DFT results

Crystal & Symmetry & Case & experiment & Functional & Remark & Result \\
\hline
Be2GeSiP4 & I-4 & - & - & r2SCAN & - & formation energy -0.39 eV per atom \\
MgBeSn$_2$P$_4$ (magnesium beryllium tin phosphide) & I$\bar{4}$, No. 82 & (116) facet & - & r²SCAN+rVV10 & may be polar & surface energy 1.05 J/m² \\
Sn$_{24}$O$_{44}$(CO$_4$) & P$\bar{4}$, No. 81 & treated as non-magnetic & - & r2SCAN & - & formation energy -1.73 eV per atom \\
Li2ZnSnS4 & Pc & neutral S vacancy & - & r2SCAN & - & change of the net moment by a vacancy 0.00 μB \\
TiNbSbO$_6$ & Cc, No. 9 & (001) facet & - & r2SCAN & - & surface energy 0.93 J/m² \\
CaRhIn & Pnma & - & - & r2SCAN & - & bulk modulus 78 GPa \\
LaAu$_3$Sn$_2$ intermetallic & P6/mmm, No. 191 & - & - & r2SCAN & - & shear modulus 19 GPa; Young's modulus 52 GPa \\
cadmium cyanamide & R$\bar{3}$m, No. 166 & - & - & G0W0 from r²SCAN, before the exciton & - & theoretical band gap by G0W0, before the exciton 4.14 eV \\
CaLaCoNbO$_6$ & Pc, No. 7 & - & - & r²SCAN+U & - & largest atomic moment 2.62 μB; magnetisation 0.00 T; lead of parallel spins over the best other order -6 meV per magnetic atom \\
Zr$_4$GaC$_3$ (zirconium gallium carbide) & P6$_3$/mmc, No. 194 & (10$\bar{1}$0) facet & - & r2SCAN & - & surface energy 1.92 J/m² \\
CdBiSb & C2/m & - & - & r²SCAN+rVV10 & - & formation energy 0.10 eV per atom \\
LaPO & Cmcm, No. 63 & - & - & r2SCAN & - & volume 19.0 Å³ per atom \\
LiHf4Se8 & R-3m & - & - & r²SCAN+rVV10 & - & magnetic moment 0.00 μB per atom \\
cubic Cs2LiSbCl6 & Fm-3m, #225 & - & - & r²SCAN+rVV10 & - & depth of the self-trapped hole's level 1.88 eV; hole self-trapping energy 0.80 eV \\
As2SeS2 & R-3m & - & As2SeS2 (amorphous): optical gap = 1.79 eV (298 K, photon energy where absorption coefficient is about 8 cm-1, optical transmission) & HSE06 & - & theoretical band gap 1.21 eV \\
ScCoSi3 & Cmmm & (131) surface & - & r2SCAN & on (131), O next to Sc, H to Co and Sc & barrier to splitting adsorbed H2O in r2SCAN 0.43 eV; transition-state energy for splitting H2O in r2SCAN -0.39 eV \\
Ti3SnC & Pm-3m & (111) surface & - & r2SCAN & - & work function 4.43 eV \\
Ti5Al2C3 & R-3m & - & - & PBEsol & - & shear modulus 128 GPa; Young's modulus 303 GPa \\
Ag$_2$CdSiS$_4$ & Pmn2$_1$, No. 31 & Ti$_{Ag}$ center & - & the study of a defect (r²SCAN, against HSE06's band edges) & - & defect's formation energy in mid-gap, under the growth that favours it 2.12 eV \\
WAlSi (tungsten aluminum silicide) & P3$_2$12, No. 153 & - & - & r2SCAN & - & formation energy -0.25 eV per atom \\
pseudobrookite-type aluminium titanate & - & - & Young's modulus = 18 GPa (300 to 1260 K, mean over range, likely microcracked ceramic) & r²SCAN+rVV10 & - & shear modulus 106 GPa; Young's modulus 271 GPa \\
Cu$_2$Au intermetallic & Cmcm, No. 63 & - & - & r2SCAN & - & volume 13.6 Å³ per atom \\
Ba$_7$FeNb$_4$V$_4$O$_{24}$ & C2, No. 5 & - & - & HSE06 & - & volume 13.1 Å³ per atom \\
Sr$_7$CaTi$_6$Ir$_2$O$_{24}$ & P2, No. 3 & - & - & HSE06 & - & theoretical band gap 1.55 eV \\
NaScTe2 & R-3m & - & - & r²SCAN+rVV10 & - & elongation of the equilibrium shape 1; flatness of the equilibrium shape 1.04; share of the equilibrium shape on its main form of face 82 %; mean surface energy of the equilibrium shape 0.432 J/m²; formation energy of a 5 nm particle -1.301 eV per atom; sphericity of the equilibrium shape 0.84 \\
BaY$_2$NiO$_5$ (barium yttrium nickel oxide) & Immm, No. 71 & - & - & r²SCANh & - & formation energy -3.13 eV per atom \\
Sc$_2$TeS$_2$ & Immm, No. 71 & Co$_{i}$ center & - & the study of a defect (r²SCAN+rVV10, against HSE06's band edges) & - & defect's formation energy in mid-gap, under the growth that favours it 0.33 eV; interstitial's formation energy in mid-gap, from its element 0.33 eV \\
Ba$_3$Te$_4$O$_{11}$ & P$\bar{1}$, No. 2 & - & volume = 18.23 Å³/atom (diffraction) & r2SCAN & - & volume 18.7 Å³ per atom \\
Ba3(AsO4)2 & R-3m & neutral O vacancy, O-rich & - & r2SCAN & - & formation energy 2.99 eV \\
2H-tungsten diselenide & P6$_3$/mmc, No. 194 & Ge$_{Se}$ center & - & the study of a defect (r²SCAN+rVV10, against HSE06's band edges) & - & defect's formation energy in mid-gap, under the growth that favours it 1.92 eV \\
InGa$_2$AlO$_6$ (indium gallium aluminum oxide) & Pna2$_1$, No. 33 & - & - & r2SCAN & - & electronic permittivity by r2SCAN 3.72 \\
PdSnAs (palladium tin arsenide) & P2$_1$/c, No. 14 & - & - & r²SCAN+rVV10 & - & shear modulus 40 GPa; Young's modulus 107 GPa \\